[BEEF-vdW] fluorite-type SrCl2: volume = 29.8 Å³/atom; vs expt.: volume = 28.23 Å³/atom (diffraction)
[G₀W₀@HSE06] CsBi4Te6 in C2/m, geometry optimized at the r²SCAN+rVV10 level: computed band gap = 0.79 eV; vs expt.: band gap = 0.1 eV (approximate value)
[revTPSS] sillenite Bi12SiO20: energy of formation = -1.40 eV/atom
[G₀W₀@r²SCAN] TlAsSe2 in P21/c, geometry optimized at the r²SCAN+rVV10 level: computed band gap = 1.75 eV